First-principles data

We ran B1WC on rhombohedral CdZn3STe3 (space group R3m) and found that its theoretical smallest direct gap is 1.768 eV.
We ran r2SCAN+rVV10 on BaSnF4 (space group Amm2) and found that its hole mass (harmonic mean over directions) is 1.867 m_e.
When tetragonal Zr2MoMg (space group P4/mmm) is calculated with SevenNet-l3i5 (machine-learned potential) (remark: doubtful: it relaxed to a cell whose proportions differ from the given one's by over 8%), the volume is 20.8 Å³/atom.
When orthorhombic Cs4Au2BiSb (space group Amm2) is calculated with r2SCAN+rVV10+SOC, the hole mass (harmonic mean over directions) is 1.200 m_e.
When trigonal Y3AuZn2 (space group P-3m1) is calculated with DFT-PBEsol, the lowest optical phonon at the zone centre (negative if imaginary) is 45.43 cm⁻¹, the resistivity from phonons at 300 K (in the basal plane) is 50.48 μΩ cm, the resistivity from phonons at 300 K (along c) is 84.73 μΩ cm, the electron-phonon coupling constant λ is 0.480 and the electrons' mean free path at 300 K is 3.222 nm.
We ran DFT-r2SCAN on monoclinic KAgZn3S3O (space group Cm) (remark: doubtful) and found that its hole mass (harmonic mean over directions) is 1.096 m_e.
We ran WC on chalcopyrite AgGaS2 (space group I-42d) (+1.5% uniaxial strain along [001], other dimensions held) (remark: without LO-TO splitting) and found that its highest zone-center phonon frequency is 345 cm-1. When unstrained AgGaS2 (I-42d) is measured, the highest zone-centre phonon is 368 cm⁻¹ (a transverse E mode).
We ran GFN1-xTB (tight binding) on tetragonal GeSi2 (space group I-4m2) (uniaxial strain ε = -2.4% along [001]) and found that its theoretical smallest direct gap is 0.445 eV.